{"compound": "tetragonal ordered Cd0.5Hg0.5Te", "space_group": "P4/mmm", "method": "DFT (r2SCAN)", "cell parameter a [angstrom]": 4.314, "lattice parameter c [angstrom]": 6.071, "D_calc [g cm⁻³]": 8.350, "average nearest-neighbor distance [angstrom]": 3.035}
{"compound": "Cs2NaAuCl6", "space_group": "I4/mmm", "system": "at 1.5 GPa", "method": "DFT-PBE", "cell parameter a [angstrom]": 7.186, "lattice parameter c [angstrom]": 11.46, "D_calc [g cm⁻³]": 3.921, "average nearest-neighbor distance [angstrom]": 2.651, "shortest Cs nearest-neighbour distance [angstrom]": 3.604, "maximum distance from Cs to its first-shell neighbors [angstrom]": 3.835}
{"compound": "hcp Rh", "space_group": "P6_3/mmc", "system": "+0.5% strain applied along the [0001] axis", "method": "DFT-PBE", "cell parameter a [angstrom]": 2.720, "lattice parameter c [angstrom]": 4.407, "D_calc [g cm⁻³]": 12.10, "average nearest-neighbor distance [angstrom]": 2.706, "shortest Rh nearest-neighbour distance [angstrom]": 2.706, "maximum distance from Rh to its first-shell neighbors [angstrom]": 2.720, "measured": "unstrained Rh (Fm-3m): density = 12.41 g/cm³ (wrought metal)"}
{"compound": "Na2ScNiF7", "space_group": "Imma", "method": "PBE+U", "cell parameter a [angstrom]": 7.423, "cell length b [angstrom]": 10.58, "lattice parameter c [angstrom]": 7.635, "measured": "a = 7.312, b = 10.328, c = 7.478 Å (powder, on the paper's own axes)"}
{"compound": "tetragonal ZrHfSi2O8", "space_group": "I-4m2", "method": "DFT-PBE", "cell parameter a [angstrom]": 6.666, "lattice parameter c [angstrom]": 6.030, "D_calc [g cm⁻³]": 5.625, "average nearest-neighbor distance [angstrom]": 1.730, "shortest O nearest-neighbour distance [angstrom]": 1.647, "maximum distance from O to its first-shell neighbors [angstrom]": 1.648}
{"compound": "trigonal Mo2SSe2Te", "space_group": "P3m1", "method": "PBE+D3(BJ)", "cell parameter a [angstrom]": 3.293, "lattice parameter c [angstrom]": 12.80, "D_calc [g cm⁻³]": 7.035, "average nearest-neighbor distance [angstrom]": 2.520}
{"compound": "Si2GeSn", "space_group": "R3m", "system": "-1% uniaxial strain along [0001]", "method": "DFT-PBE", "cell parameter a [angstrom]": 4.122, "lattice parameter c [angstrom]": 20.15, "D_calc [g cm⁻³]": 4.159, "average nearest-neighbor distance [angstrom]": 2.468, "shortest Ge nearest-neighbour distance [angstrom]": 2.404, "maximum distance from Ge to its first-shell neighbors [angstrom]": 2.589}
{"compound": "α-Ge3N4", "method": "DFT-PBE", "cell parameter a [angstrom]": 8.297, "lattice parameter c [angstrom]": 6.000, "D_calc [g cm⁻³]": 5.087, "average nearest-neighbor distance [angstrom]": 1.850, "shortest Ge nearest-neighbour distance [angstrom]": 1.843, "maximum distance from Ge to its first-shell neighbors [angstrom]": 1.867, "measured": "a = 8.202, c = 5.941 Å (α), density = 5.25 g/cm³ (α)"}